Simulation summary

## Se (space group P3121)
PBE+D3(BJ) results
theoretical band gap: 0.5 eV
observed: band gap 1.79 eV

## calcium gallium tin oxide (CaGa2SnO6) (space group R-3), under an applied pressure of 3 GPa
GGA-PBEsol results
theoretical band gap: 3.3 eV

## WV3O8 (space group Cmmm)
HSEsol results
magnetic moment: 0.4 μB per atom

## Sr3Co11B4 (space group P6/mmm)
GGA-PBE results
magnetic moment: 0.5 μB per atom

## yttrium gallium aluminum nitride (YGaAl2N4) (space group P-42m)
r²SCAN results
hole mass (harmonic mean over directions): 1.545 m_e

## Cu3Al2 (space group C2/m), +1.5% biaxial strain in the (001) plane
GGA-PBE results
density of states within about 0.2 eV of the Fermi level: 0.200 states/eV per atom

## MoSeTe (space group R3m)
PBE+D3(BJ) results
lattice constant a: 3.390 Å
lattice constant c: 19.68 Å
density: 7.697 g/cm³
mean distance to the nearest neighbour: 2.594 Å
shortest distance from Te to its first shell of neighbours: 2.704 Å
longest distance from Te to its first shell of neighbours: 2.704 Å

## MgIn (space group P4/mmm), +1% biaxial strain in the (110) plane
AM05 results
remark: without LO-TO splitting
highest zone-center phonon: 208 cm⁻¹

## hafnon (HfSiO4)
GGA-PBE results
lowest optical phonon at the zone centre (negative if imaginary): 144.8 cm⁻¹

## γ-TiAl (space group P4/mmm), on the lattice of TiGa
GGA-PBEsol results
elastic constant C13: 119.1 GPa
elastic constant C33: 182.2 GPa
elastic constant C44: 138.2 GPa
Poisson's ratio (Hill average): 0.273
longitudinal speed of sound in a polycrystal: 7.688 km/s
transverse speed of sound in a polycrystal: 4.298 km/s
observed: unstrained TiAl (γ, P4/mmm): Poisson's ratio 0.238

## ordered Sn0.5Si0.5O2 (space group Pmn21), (001) in-plane biaxial strain of +0.5%
rigid-ion Morse (force field) results
energy relative to the unstrained cell: 0.634 meV/atom
mean in-plane stress, positive in tension: 2.000 GPa

## GeSi5 (space group Imm2), under an applied pressure of 6 GPa
Tersoff (force field) results
volume: 19 Å³ per atom

## GeSi5N8 (space group Pm), -1% biaxial strain in the (010) plane
GFN1-xTB (tight binding) results
volume: 11 Å³ per atom

## Hf3Nb3CN5 (space group P4mm)
AM05 results
remark: doubtful: it includes the strain energy of another functional's geometry
formation energy: -1.5 eV per atom

## indium telluride (In2Te3), atomically thin sheet
r²SCAN results
work function: 5.6 eV

## InGaAl2N4 (space group P-42m), +1% biaxial strain in the (001) plane, other dimensions held
GGA-PBEsol results
static dielectric constant: 10

## gallium aluminum indium nitride (Ga3Al2InN6) (space group P31m)
rev-vdW-DF2 results
hole mass (harmonic mean over directions): 0.468 m_e

## InBN2 (space group P-4m2)
GGA-PBEsol results
volume: 10 Å³ per atom

## Sn2CGe (space group P-4m2)
r²SCAN results
lowest optical phonon at the zone centre (negative if imaginary): 75.97 cm⁻¹

## W2Mo2Te5SSe2 (space group Cm)
r2SCAN+rVV10 results
remark: doubtful
electron effective mass: 0.53 electron masses

## B4N2AsP (space group P1), +2% [001] uniaxial strain
GGA-PBE results
theoretical band gap: 0.0 eV

## InAlPAs (space group Pmm2)
GGA-PBEsol results
lattice constant a: 4.067 Å
lattice constant b: 4.093 Å
lattice constant c: 5.773 Å
density: 4.280 g/cm³
mean distance to the nearest neighbour: 2.451 Å
shortest distance from As to its first shell of neighbours: 2.460 Å

## Cu
PET-OMat-S (machine-learned potential) results
shear modulus (Hill average): 48.92 GPa
Young's modulus (Hill average): 131.9 GPa
elastic constant C11: 177.8 GPa
elastic constant C12: 128.9 GPa
elastic constant C44: 77.51 GPa
Poisson's ratio (Hill average): 0.349
observed: shear modulus 48 GPa (polycrystal, 293 K), Young's modulus 123 GPa (approximate), C11 170 GPa (fcc), C12 121.4 GPa (single crystal, 300 K), C44 75 GPa (cubic, single crystal, 298 K), Poisson's ratio 0.33 (fcc, approximate)

## Mg2CdZnTe4 (space group Cm)
MACE-MPA-0 (machine-learned potential) results
bulk modulus: 36 GPa